Computed values

r2SCAN+rVV10 predicts that Cr_Zr in cubic perovskite barium zirconate (12.5% Cr-doped) has a computed widest gap near the Fermi level of 2.445 eV. When undoped BaZrO3 (Pm-3m) is measured, the band gap is 4.97 eV (powder, 295 K, diffuse reflectance).
HSE06 hybrid DFT predicts that a (100)-oriented surface of MgB₂S₄ (space group I4/m) (thickness t = 13.5 Å) has a surface energy of 0.29 J/m².
DFT (PBEsol) gives Fe₆CrMo₂Mn₃ (space group Immm) a net moment of 1.23 μB per atom.
MS-PBEl predicts that Be_Ga (site 2 of 2) in CaGa₄O₇ (space group C2/c) (substitution level 1/8) has a net spin moment of the cell of 1 μB and a largest spin moment on one atom of 0.198 μB.
r2SCAN+rVV10 gives neutral Ga_Zn in zinc gallate (space group Imma) (28-atom supercell, elemental reference states) a defect formation energy of 0.66 eV.
HSEsol gives a neutral Ba-on-Mg antisite (14-fold site) in Ba3SrMg4 (space group P4/mmm) (32-atom cell) a density of states within about 0.4 eV of the Fermi level of 0.848 states/eV per atom.
MACE-MPA-0 (machine-learned potential) gives neutral Rh_Zn (next to 12 Zn) in RhZn₇ (space group Fm-3m) (32-atom cell, Rh-rich growth conditions) a defect formation energy of -1.46 eV.
GAM predicts that Pt substituting for Ni (next to 4 Ni and 8 Zn) in FeNi4Zn3 (space group P4/mmm) (12.5% Pt) has a density of states within about 0.4 eV of the Fermi level of 0.525 states/eV per atom, a spin polarisation near the Fermi level of -36.55 %, a net spin moment of the cell of 7.473 μB and a largest spin moment on one atom of 2.957 μB.
PET-OMat-S (machine-learned potential) predicts that neutral Ni_Ta (14-fold site) in Ta₄Ni₃ (space group Cmmm) (28-atom cell, Ni-rich growth conditions) has a defect formation energy of -0.15 eV.
r2SCAN meta-GGA gives the (11-20) surface of KZrTe2 (space group R3m) (8.1 Å film) a density of states within about 0.2 eV of the Fermi level of 0.605 states/eV per atom.
r2SCAN meta-GGA predicts that the (11-20) surface of AuCoO2 (space group R-3m) (10.0 Å film) has a largest spin moment on one atom of 2.646 μB.
HSE06 hybrid DFT predicts that the (11-20) surface of Mg2Cd3S3Se2 (space group R3m) (8.3 Å film) has a surface energy of 0.40 J/m².
DFT (PBEsol) predicts that S_N (4-fold site) in LaTaN₂O (space group Fmm2) (substitution level 1/12) has a substitution energy of 0.90 eV.
rVV10 gives a neutral Mo-on-Zr antisite in Zr2MoGe6 (space group C222) (36-atom cell, from the pure elements) (remark: doubtful: it includes the strain energy of another functional's geometry) a defect formation energy of 1.23 eV.
r2SCAN meta-GGA gives neutral Ir_Zn in Sr₂IrZn (space group R3m) (calculated in a cell of 28 atoms) a density of states within about 0.4 eV of the Fermi level of 0.597 states/eV per atom.
DFT (PBEsol) gives Fe₄Pt₃Ni₇ (space group P4/mmm) an energy of formation of -0.03 eV per atom.
HSE12 predicts that neutral V_O (site 4 of 10) in K₂Cr₃O₁₀ (space group P2₁/c) (calculated in a cell of 60 atoms) has a computed gap between filled and empty levels of 2.307 eV, a net spin moment of the cell of 2 μB and a largest spin moment on one atom of 0.891 μB.
r2SCAN meta-GGA gives LuBi₂O₄At (space group P4/mmm) a lattice constant a of 3.892 Å and a lattice constant c of 9.834 Å.
r2SCAN meta-GGA predicts that a neutral H interstitial in ScMnFe2C (space group P4/mmm) (40-atom cell) has a density of states within about 0.4 eV of the Fermi level of 0.794 states/eV per atom, a spin polarisation near the Fermi level of -31.95 %, a net spin moment of the cell of 22.43 μB and a largest spin moment on one atom of 2.354 μB.
HSE06+BSE gives Sr2Te3Se3 (space group Cm) a median energy of the optical transitions of 3.580 eV.
r2SCAN+SOC predicts that a (101)-oriented surface of Ru₂ZnAl₃ (space group P4/mmm) (thickness t = 11.7 Å) has a density of states within about 0.2 eV of the Fermi level of 0.277 states/eV per atom.
r2SCAN meta-GGA predicts that Ga3Al2As5 (space group I-4m2) has an energy of formation of -0.52 eV per atom.
HSEsol predicts that a (100)-oriented surface of W₂IrRh (space group I4/mmm) (thickness t = 7.7 Å) has a density of states within about 0.2 eV of the Fermi level of 0.716 states/eV per atom.
r2SCAN meta-GGA gives the (010) surface of BaIn4Sb2 (space group C2/m) (10.2 Å film) a density of states within about 0.2 eV of the Fermi level of 0.334 states/eV per atom.
HSE06 hybrid DFT predicts that a two-dimensional structure of MgSnGe₂O₆ (space group R3) (2-layer) (remark: doubtful) has an ionization potential of 6.53 eV.
optPBE-vdW predicts that ordered MnFeCoGa₀.₅Al₀.₅ (space group P-4m2) has a density of states within about 0.4 eV of the Fermi level of 0.854 states/eV per atom, a spin polarisation near the Fermi level of 76.35 % and a largest spin moment on one atom of 2.389 μB.
OFR2 predicts that Y6Ge2Se3S (space group P-1) has a density of states within about 0.4 eV of the Fermi level of 0.291 states/eV per atom.
r2SCAN meta-GGA gives Ga_Au in Au₂In₃Sb (space group P-4m2) (substitution level 1/8) a substitution energy of 0.91 eV.
HSE06 hybrid DFT gives a neutral V vacancy in ZrV4W (space group F-43m) (24-atom cell) a density of states within about 0.4 eV of the Fermi level of 0.701 states/eV per atom.
r2SCAN+SOC gives Au_Pt in RhPtSi (space group F-43m) (substitution level 1/8) a density of states within about 0.4 eV of the Fermi level of 0.301 states/eV per atom.
HSE06 hybrid DFT gives the (010) surface of Ba2Se3 (space group Cmc21) (4.4 Å film) an ionization potential of 5.31 eV.
HSE06 hybrid DFT gives Si substituting for In in InAl4P5 (space group Cm) (1 in 5) (remark: doubtful: it includes the strain energy of another functional's geometry) a substitution energy of 1.37 eV.